ordered LiMg₀.₅Hg₀.₅As [P-4m2] by SOGGA => elastic constant C44 33.47 GPa, Poisson's ratio (Hill average) 0.245, longitudinal speed of sound in a polycrystal 4.177 km/s, transverse speed of sound in a polycrystal 2.426 km/s, elastic Debye temperature 296.7 K
Mn₃Ni intermetallic [Pm-3m] by PBEsol (remark: doubtful) => elastic constant C44 216.3 GPa, Poisson's ratio (Hill average) 0.274, longitudinal speed of sound in a polycrystal 7.491 km/s, transverse speed of sound in a polycrystal 4.178 km/s, elastic Debye temperature 637.4 K
TiHf₃Mo₂C₃ (titanium hafnium molybdenum carbide) [P3m1] by MACE-MPA-0 (machine-learned potential) => elastic constant C44 20.00 GPa, Poisson's ratio (Hill average) 0.362
ordered Ba₀.₅Sr₀.₅As [P-6m2] by PBEsol => elastic constant C44 25.29 GPa, Poisson's ratio (Hill average) 0.267, longitudinal speed of sound in a polycrystal 3.791 km/s, transverse speed of sound in a polycrystal 2.138 km/s, elastic Debye temperature 221.7 K
CaBi₂O₆ (calcium bismuth oxide) [P-31m] by PET-OMAD-S (machine-learned potential) => elastic constant C44 36.95 GPa, Poisson's ratio (Hill average) 0.299, longitudinal speed of sound in a polycrystal 4.382 km/s, transverse speed of sound in a polycrystal 2.346 km/s, elastic Debye temperature 318.3 K
FeBi2 [I4/mcm] by HSE06 (remark: doubtful) => elastic constant C44 13.51 GPa, Poisson's ratio (Hill average) 0.368, longitudinal speed of sound in a polycrystal 2.716 km/s, transverse speed of sound in a polycrystal 1.241 km/s, elastic Debye temperature 143.7 K
SrLa2PbO6 [R-3] by SevenNet-l3i5 (machine-learned potential) => elastic constant C44 27.80 GPa, Poisson's ratio (Hill average) 0.276, longitudinal speed of sound in a polycrystal 4.338 km/s, transverse speed of sound in a polycrystal 2.412 km/s, elastic Debye temperature 310.0 K
Sr₃ZnGa₃Si₂ (strontium zinc gallium silicide) [P-62m] by MACE-MPA-0 (machine-learned potential) => elastic constant C44 26.18 GPa, Poisson's ratio (Hill average) 0.288, longitudinal speed of sound in a polycrystal 3.780 km/s, transverse speed of sound in a polycrystal 2.062 km/s, elastic Debye temperature 240.2 K
Al1 Bi5 Ga5 P1 [P3m1] by PBEsol => elastic constant C44 18.16 GPa, Poisson's ratio (Hill average) 0.302, longitudinal speed of sound in a polycrystal 3.273 km/s, transverse speed of sound in a polycrystal 1.743 km/s, elastic Debye temperature 187.2 K
α-quartz germanium(IV) oxide by PET-OMAD-S (machine-learned potential) => elastic constant C44 31.31 GPa, Poisson's ratio (Hill average) 0.224, longitudinal speed of sound in a polycrystal 3.997 km/s, transverse speed of sound in a polycrystal 2.384 km/s, elastic Debye temperature 329.1 K [lab value: C44 = 37 GPa (single crystal, Brillouin scattering), longitudinal speed of sound = 4.1 km/s (α-quartz, polycrystal), transverse speed of sound = 2.55 km/s (α-quartz, polycrystal); GeO2 (amorphous): Poisson's ratio = 0.21, Debye temperature = 309 K (low-temperature limit)]
AgAlGeO4 [I-4] by MACE-MPA-0 (machine-learned potential) => elastic constant C44 30.32 GPa, Poisson's ratio (Hill average) 0.314, longitudinal speed of sound in a polycrystal 4.695 km/s, transverse speed of sound in a polycrystal 2.447 km/s, elastic Debye temperature 330.0 K
L12 Co₃Pt by HSE06 => elastic constant C44 127.6 GPa, largest spin moment on one atom 2.237 μB, Poisson's ratio (Hill average) 0.189, longitudinal speed of sound in a polycrystal 4.253 km/s, transverse speed of sound in a polycrystal 2.635 km/s, elastic Debye temperature 370.5 K
Sc2VAlN [P4/mmm] by MACE-MPA-0 (machine-learned potential) => elastic constant C44 93.51 GPa, Poisson's ratio (Hill average) 0.232, longitudinal speed of sound in a polycrystal 7.608 km/s, transverse speed of sound in a polycrystal 4.495 km/s, elastic Debye temperature 594.3 K
ZrAg₂Ga intermetallic [I4/mmm] by PET-OMAD-S (machine-learned potential) => elastic constant C44 23.07 GPa, Poisson's ratio (Hill average) 0.397, longitudinal speed of sound in a polycrystal 3.863 km/s, transverse speed of sound in a polycrystal 1.597 km/s, elastic Debye temperature 206.6 K
RhIn2 [Fm-3m] by HSE06 => elastic constant C44 31.56 GPa, Poisson's ratio (Hill average) 0.362, longitudinal speed of sound in a polycrystal 4.110 km/s, transverse speed of sound in a polycrystal 1.909 km/s, elastic Debye temperature 232.0 K
Zr4TiZn [P4/mmm] by PET-OMat-S (machine-learned potential) => elastic constant C44 49.44 GPa, Poisson's ratio (Hill average) 0.344, longitudinal speed of sound in a polycrystal 4.527 km/s, transverse speed of sound in a polycrystal 2.208 km/s, elastic Debye temperature 268.5 K
ordered Cd₀.₂Hg₀.₄Zn₀.₄Se [R3m] by Stillinger-Weber (force field) => elastic constant C44 19.51 GPa, Poisson's ratio (Hill average) 0.316, longitudinal speed of sound in a polycrystal 3.672 km/s, transverse speed of sound in a polycrystal 1.904 km/s, elastic Debye temperature 214.9 K
C7 Si6 Sn1 [I-4m2] by PET-OMAD-S (machine-learned potential) => elastic constant C44 183.9 GPa, Poisson's ratio (Hill average) 0.196, Vickers hardness (empirical estimate) 23.07 GPa, longitudinal speed of sound in a polycrystal 10.07 km/s, transverse speed of sound in a polycrystal 6.190 km/s, elastic Debye temperature 913.2 K
ordered HgS₀.₂Se₀.₈ [I-4m2] by PET-MAD-S 1.6 (machine-learned potential) => elastic constant C44 19.51 GPa, Poisson's ratio (Hill average) 0.382, longitudinal speed of sound in a polycrystal 2.863 km/s, transverse speed of sound in a polycrystal 1.250 km/s, elastic Debye temperature 136.7 K
YRh₃Sn₂ intermetallic [P6mm] by PET-OMat-S (machine-learned potential) => elastic constant C44 52.58 GPa, Poisson's ratio (Hill average) 0.282, longitudinal speed of sound in a polycrystal 4.828 km/s, transverse speed of sound in a polycrystal 2.659 km/s, elastic Debye temperature 324.5 K
ordered ZnS₀.₈Se₀.₂ [R3m] by Stillinger-Weber (force field) => elastic constant C44 25.38 GPa, Poisson's ratio (Hill average) 0.353, longitudinal speed of sound in a polycrystal 5.234 km/s, transverse speed of sound in a polycrystal 2.498 km/s, elastic Debye temperature 305.9 K
H4 I3 N1 Sn1 [R3] by MACE-MPA-0 (machine-learned potential) => elastic constant C44 3.81 GPa, Poisson's ratio (Hill average) 0.318, longitudinal speed of sound in a polycrystal 2.074 km/s, transverse speed of sound in a polycrystal 1.071 km/s, elastic Debye temperature 117.0 K
LiSrBi intermetallic [P6₃/mmc] by SevenNet-l3i5+D3(BJ) (machine-learned potential) => elastic constant C44 19.91 GPa, Poisson's ratio (Hill average) 0.279, longitudinal speed of sound in a polycrystal 3.235 km/s, transverse speed of sound in a polycrystal 1.792 km/s, elastic Debye temperature 194.2 K
Sc₃Pd₂Al₃Si (scandium palladium aluminum silicide) [P-62m] by PET-OMAD-S (machine-learned potential) => elastic constant C44 64.82 GPa, Poisson's ratio (Hill average) 0.292, longitudinal speed of sound in a polycrystal 5.928 km/s, transverse speed of sound in a polycrystal 3.211 km/s, elastic Debye temperature 413.4 K
LaN2 [I4/mmm] by MACE-MPA-0 (machine-learned potential) (remark: doubtful: the cell is unstable against strain in DFT) => elastic constant C44 33.64 GPa, Poisson's ratio (Hill average) 0.318, longitudinal speed of sound in a polycrystal 5.130 km/s, transverse speed of sound in a polycrystal 2.649 km/s, elastic Debye temperature 358.8 K
ordered In₀.₂₅Ga₀.₇₅Te₀.₇₅S₀.₂₅ [P3m1] by PET-OMAD-S+D3(BJ) (machine-learned potential) => elastic constant C44 14.07 GPa, Poisson's ratio (Hill average) 0.261
Ta₆Nb intermetallic [R-3] by MACE-MPA-0 (machine-learned potential) => elastic constant C44 32.03 GPa, Poisson's ratio (Hill average) 0.424, longitudinal speed of sound in a polycrystal 3.943 km/s, transverse speed of sound in a polycrystal 1.428 km/s, elastic Debye temperature 183.1 K
Y₅Co₄Cu intermetallic [P4/mmm] by PET-OMat-S (machine-learned potential) => elastic constant C44 33.46 GPa, Poisson's ratio (Hill average) 0.300, longitudinal speed of sound in a polycrystal 4.542 km/s, transverse speed of sound in a polycrystal 2.426 km/s, elastic Debye temperature 301.3 K
RbPbTlBr₆ (rubidium lead thallium bromide) [P312] by PET-OMAD-S (machine-learned potential) => elastic constant C44 5.88 GPa, Poisson's ratio (Hill average) 0.351, longitudinal speed of sound in a polycrystal 1.909 km/s, transverse speed of sound in a polycrystal 0.916 km/s, elastic Debye temperature 90.27 K
TiRhAs (titanium rhodium arsenide) [F-43m] by PBEsol => elastic constant C44 78.99 GPa, Poisson's ratio (Hill average) 0.340, longitudinal speed of sound in a polycrystal 5.773 km/s, transverse speed of sound in a polycrystal 2.841 km/s, elastic Debye temperature 373.3 K
Ta₂CoAl₃ intermetallic [R-3m] by EAM (force field) (remark: doubtful: it relaxed to a cell whose proportions differ from the given one's by over 8%) => elastic constant C44 34.59 GPa, Poisson's ratio (Hill average) 0.368, longitudinal speed of sound in a polycrystal 4.489 km/s, transverse speed of sound in a polycrystal 2.050 km/s, elastic Debye temperature 273.1 K
Ca₂AuP (calcium gold phosphide) [R3m] by PET-OMAD-S (machine-learned potential) => elastic constant C44 21.75 GPa, Poisson's ratio (Hill average) 0.304, longitudinal speed of sound in a polycrystal 3.646 km/s, transverse speed of sound in a polycrystal 1.934 km/s, elastic Debye temperature 217.8 K